compound & symmetry & system & theory & result & experiment \\
\hline
Ta₄Hf₂LuN₈ & P2/m, monoclinic & - & DFT-PBEsol & ΔH_f -1.48 eV per atom & - \\
W₃NaS₇ & P1, triclinic & - & r²SCAN+rVV10 & net spin moment 0.00 μB/atom & - \\
GeTa₄S₈ & P6₃/mmc, hexagonal & - & r²SCAN+rVV10 & ΔH_f -1.12 eV per atom & - \\
Ag₂BaGeS₄ & P3₁21, trigonal & (101̄4)-oriented surface & r²SCAN+rVV10 & E_vac − E_VBM 4.96 eV & - \\
Heusler AlTaRu₂ & - & - & DFT-HSE06 & calculated lowest direct bandgap 0.92 eV; calculated band gap with SOC 0.40 eV & - \\
Sc₇SrAs₄S₄ & Cmmm, orthorhombic & - & DFT-r2SCAN & shear modulus G 59 GPa; Young's modulus E 144 GPa & - \\
δ-AuSn & P63/mmc & - & DFT-r2SCAN & net spin moment 0.00 μB/atom & - \\
VCu₂O₄ & I4₁/amd, tetragonal & - & DFT-r2SCAN & ΔH_f -1.60 eV per atom & - \\
10H-SiC & P3m1, trigonal & - & DFT-HSE06 & calculated bandgap energy 3.26 eV & SiC (4H polytype, P63mc): band gap = 3.26 eV \\
NbK₃TeS₃ & Pm, monoclinic & - & DFT-HSE06 & calculated lowest direct bandgap 2.47 eV & - \\
PdK₂Sb₂ & Cmcm, orthorhombic & (130)-oriented surface & r²SCAN+rVV10 & work function 2.52 eV & - \\
SrNdGaO4 & Aem2 & - & HSEsol & density ρ 6.85 g/cc; formation energy with respect to competing phases -2 meV per atom & - \\